Calculated properties

| Compound | Space group | Case | Method | Refractive index at 589 nm with excitons | experimental value |
|---|---|---|---|---|---|
| CdAl2S4 | P-42m, No. 111 | constrained to the MgAl2S4 lattice | HSE06+BSE | 2.418 | - |
| MgTe | F-43m | +2.4% uniaxial strain along [110] | HSE06+BSE | 2.767 | - |
| ZrO2 | P4_2/nmc, No. 137 | [100] axis strained uniaxially by +3% | HSE06+BSE | 2.342 | ZrO2 (tetragonal, P42/nmc): refractive index 2.05 (film, visible region, approximate) |
| MgZnO2 | Cmmm, No. 65 | - | HSE06+BSE | 1.933 | - |
| CdBeZn2S4 | P3m1, No. 156 | - | HSE06+BSE | 2.549 | - |
| C | Fd-3m | +3% biaxial strain in the (110) plane | HSE06+BSE | 2.539 | unstrained C (diamond cubic, Fd-3m): refractive index 2.382 (single crystal, at 1650 nm, spectroscopic ellipsometry) |
| AgAlS2 | P3m1, No. 156 | - | HSE06+BSE | 2.926 | AgAlS2 (chalcopyrite, I-42d): refractive index 2.3 |
| BaAl2Se4 | Ama2, No. 40 | - | HSE06+BSE | 2.508 | - |
| AlB2N3 | Imm2, No. 44 | [010] axis strained uniaxially by -1% | HSE06+BSE | 2.161 | - |
| SrTe | P63/mmc | - | G0W0+BSE | 2.497 | SrTe (Fm-3m): refractive index 2.367 (at 656 nm) |
| LuAuO2 | R-3m, No. 166 | - | HSE06+BSE | 2.562 | - |
| SrGa2S4 | I422, No. 97 | - | HSE06+BSE | 2.429 | - |